Cd2MgNd [Fm-3m] was studied in r²SCAN, where its magnetization M equals 0.9 Bohr magnetons per atom.

Within r²SCAN, AlAs2Ga2P [I-4m2] (at 2 GPa) is found to have an atomic volume of 21 Å³/atom.

Within MACE-MPA-0 (machine-learned potential), Au2AgSi [R-3m] (remark: doubtful: it relaxed to a cell whose proportions differ from the given one's by over 8%; without LO-TO splitting) is found to have a top zone-centre optical mode of 272 cm-1.

Within r²SCAN, O8Pb2Ti3 [C2/m] is found to have an atomic volume of 14 Å³/atom.

Within PET-OMAD-S (machine-learned potential), monoclinic zirconia [P21/c] (at 15 GPa) is found to have an atomic volume of 10 Å³/atom. Measurements on ZrO2 (P21/c) at ambient pressure find a volume of 11.70 Å³/atom (diffraction).

wurtzite beryllium sulfide (+1.5% biaxial strain in the (11-20) plane) was studied in GLLB-SC, where its computed band gap Eg equals 5.7 eV. Experimentally, unstrained BeS (F-43m) has a band gap of 5.5 eV.

ordered RbCl0.25Br0.75 [Pm-3m] (-1.2% uniaxial strain along [110]) was studied in HSE, where its mass density equals 3.126 g/cm3, its mean nearest-neighbour (NN) spacing equals 3.444 angstrom, its shortest center-to-vertex distance in the Cl coordination polyhedron equals 3.444 angstrom, its distance from Cl to its farthest first-shell neighbor equals 3.455 angstrom and its strain averaged over the two transverse directions equals 0.382 %.

Within MS-PBEl, BaGe3SnSr3 [Pmm2] is found to have a mean density of states in a window of roughly ±0.2 eV centred on EF of 0.311 states/eV per atom.

Within PET-MAD-S 1.6 (machine-learned potential), AuCuPd4 [P4/mmm] is found to have a lowest optical phonon frequency at Γ (imaginary shown as negative) of 62.54 cm-1.

RhCuAl [P-3m1] was studied in r²SCAN, where its mass density equals 8.308 g/cm3, its mean nearest-neighbour (NN) spacing equals 2.514 angstrom, its unit cell dimension a equals 4.199 angstrom, its unit-cell parameter c equals 5.065 angstrom and its mean distance between the rhodium site and the 14 closest atoms equals 2.738 angstrom.

InS2Sb3Se2Te2 [Cm] (on the lattice of Sb3GaSe2S2Te2) was studied in PET-OMat-S+D3(BJ) (machine-learned potential) (remark: without LO-TO splitting), where its top zone-centre optical mode equals 252 cm-1.

BiIn4Sb3 [P-43m] (+1.6% uniaxial strain along [001]) was studied in CAM-B3LYP, where its atomic volume equals 36 Å³/atom.

Within GGA-PBEsol, Ca2Ni3P4 [P-4m2] is found to have a mean density of states in a window of roughly ±0.2 eV centred on EF of 0.444 states/eV per atom, a Hill shear modulus of 74.66 GPa, a Young's modulus E in the Hill approximation of 185.6 GPa, a stiffness matrix element C11 of 219.0 GPa, a stiffness matrix element C12 of 54.91 GPa and a stiffness matrix element C13 of 79.85 GPa.

Within GGA-PBEsol, BaSr2Cu [P4mm] (remark: without LO-TO splitting) is found to have a top zone-centre optical mode of 112 cm-1.

Ca2Mg2AsSe2Cl [Imm2] was studied in GGA-PBEsol, where its conduction-band effective mass equals 0.21 mₑ.

In2N4ZnZr [I-4] was studied in HSE, where its lowest optical phonon frequency at Γ (imaginary shown as negative) equals 136.6 cm-1.